Calculations on LiTlCdSe3 (Cm) with HSE06 yield a calculated band-gap energy of 1.4 eV.
Calculations on K3Au5Pb (Imma) with r²SCAN yield a ρ of 9.12 g/cm³, a decomposition energy ΔE_d (compound minus competing phases) of -20 meV per atom, a crystal binding energy relative to isolated atoms of 2.86 eV/atom and a density of states at the Fermi energy of 0.20 per eV per atom.
Calculations on monoclinic ZnC4H2O4·2H2O(110) surface (P21/c) with r2SCAN+rVV10 (remark: perhaps lowered by a distortion) yield a surface energy per unit area of 0.3 J/m^2.
With r2SCAN+rVV10, we obtain for orthorhombic ZnInAsTe (Pmn21) a magnetic moment per atom of 0.0 μB per atom.
With r2SCAN+rVV10, we obtain for an interstitial iron atom in trigonal MgZn4Te5 (P3m1) (remark: with one Zn atom pushed out of its site, with the framework broken) a binding energy E_b of one inserted Fe atom of -2.71 eV.
With HSE06, we obtain for B20 RuGe a calculated band-gap energy of 0.6 eV. Measurements on it find a band gap of 0.15 eV (B20 cubic, ceramic, electrical resistivity).
With r²SCAN, we obtain for tetragonal Cu2Au6Ga(201) surface (P42/mnm) (remark: perhaps lowered by a distortion) a surface energy per unit area of 0.9 J/m^2.
With r²SCAN, we obtain for monoclinic Rb6Si2O7 (P21/c) a ρ of 3.95 g/cm³, a decomposition energy ΔE_d (compound minus competing phases) of -31 meV per atom and a crystal binding energy relative to isolated atoms of 4.57 eV/atom.